DFT results

DFT (LDA) gives GaAlN2 in P3m1 a volume per atom of 11 A^3/atom.
DFT-PBEsol predicts that PtNi3GeSi3 in Pm has a volume per atom of 13 A^3/atom.
DFT-PBEsol predicts that ZrAuPb2 in P4/nmm, tetragonal has a volume per atom of 23 A^3/atom.
DFT (LDA) predicts that Ba2ZrTiO6 in Fm-3m, cubic (at p = 10 GPa) has a volume per atom of 13 A^3/atom.
MACE-MPA-0 (machine-learned potential) predicts that LiNiAl2 in Fm-3m, cubic (at p = 2 GPa) has a volume per atom of 12 A^3/atom.
MACE-MPA-0 (machine-learned potential) predicts that SrAl2NbO6 in R32, rhombohedral has a volume per atom of 11 A^3/atom.
PBE+D3(BJ) gives GaB5N3P3 in Amm2 (at 0.5 GPa) a volume per atom of 13 A^3/atom.
In the lab, OsP2 (Pnnm) shows a volume of 14.64 Å³/atom (diffraction). DFT-PBEsol predicts that marcasite-type OsP2 has a volume per atom of 15 A^3/atom.
Measurements on unstrained CuTaS3 (Pnma) find a volume of 19.80 Å³/atom (diffraction). DFT-PBEsol gives CuTaS3 in Pnma (-0.75% uniaxial strain along [001]) a volume per atom of 19 A^3/atom.
DFT-PBEsol gives Sc2AlGaO6 in R3, rhombohedral (+1.2% biaxial strain parallel to (0001)) a volume per atom of 10 A^3/atom.
DFT-PBE gives InGaAlN3 in Imm2, orthorhombic a volume per atom of 13 A^3/atom.
DFT-r2SCAN predicts that GaAl2As3 in P3m1 has a volume per atom of 23 A^3/atom.
PBE+D3(BJ) gives ZrPtS4 in P2/c, monoclinic a volume per atom of 20 A^3/atom.
DFT-PBEsol predicts that Ti5C2N3 in C2/m, monoclinic has a volume per atom of 10 A^3/atom.
When Sb (Pm-3m) is measured, the volume is 31.55 Å³/atom (diffraction). DFT (LDA) predicts that simple cubic Sb has a volume per atom of 29 A^3/atom.
MACE-MPA-0 (machine-learned potential) predicts that Ag2CuO3 in C2/c, monoclinic has a volume per atom of 14 A^3/atom.
DFT-PBEsol predicts that YAlN2 in P4/mmm has a volume per atom of 12 A^3/atom.
PET-OMat-S (machine-learned potential) predicts that Ba2TiFeO6 in P4/mmm, tetragonal has a volume per atom of 13 A^3/atom.
In the lab, unstrained Ni2B (I4/mcm) shows a volume of 8.82 Å³/atom (diffraction). PET-OMat-S (machine-learned potential) predicts that Ni2B in I4/mcm, tetragonal (-1% biaxial strain parallel to (110)) has a volume per atom of 9 A^3/atom.
SevenNet-l3i5 (machine-learned potential) predicts that SnSi5C6 in Cm, monoclinic has a volume per atom of 11 A^3/atom.
EAM (force field) gives ZrTi2 in P6/mmm, hexagonal (+0.5% biaxial strain parallel to (0001)) a volume per atom of 20 A^3/atom.
In experiments on unstrained CsMn2P2 (I4/mmm), the volume is 23.87 Å³/atom (diffraction). PW91 predicts that CsMn2P2 in I4/mmm (-1.6% biaxial strain in the (001) plane) has a volume per atom of 21 A^3/atom.
DFT-PBEsol predicts that VSi3C4 in P3m1, trigonal has a volume per atom of 11 A^3/atom.
PET-OMAD-S (machine-learned potential) predicts that Cd2ZnSeTe2 in P3m1, trigonal (+0.8% biaxial strain parallel to (10-10)) has a volume per atom of 30 A^3/atom.
RPBE gives anti-Ruddlesden-Popper Sr4Sb2O in I4/mmm, tetragonal a volume per atom of 32 A^3/atom.
PBE+D3 predicts that CsBa2PI2 in P-6m2, hexagonal has a volume per atom of 45 A^3/atom.
When unstrained PtAl2 (Fm-3m) is measured, the volume is 17.20 Å³/atom (diffraction). DFT-r2SCAN predicts that PtAl2 in I4/mmm, tetragonal (-3% biaxial strain parallel to (001)) has a volume per atom of 14 A^3/atom.
PET-OMat-S+D3(BJ) (machine-learned potential) gives ordered WS0.5Se1.5 in Pmm2, orthorhombic a volume per atom of 19 A^3/atom.
DFT-r2SCAN predicts that HfTiVN3 in P3m1, trigonal (at p = 8 GPa) has a volume per atom of 10 A^3/atom.
In the lab, unstrained KMgSb (P4/nmm) shows a volume of 31.65 Å³/atom (diffraction). rSCAN gives KMgSb in P4/nmm (-1.5% biaxial strain in the (001) plane) a volume per atom of 31 A^3/atom.
DFT-PBEsol predicts that In2AsAl2N5 in R3m, rhombohedral has a volume per atom of 13 A^3/atom.
GFN1-xTB (tight binding) gives V4CN3 in Pm-3m, cubic (ε_[001] = -2.4%, uniaxial) a volume per atom of 8 A^3/atom.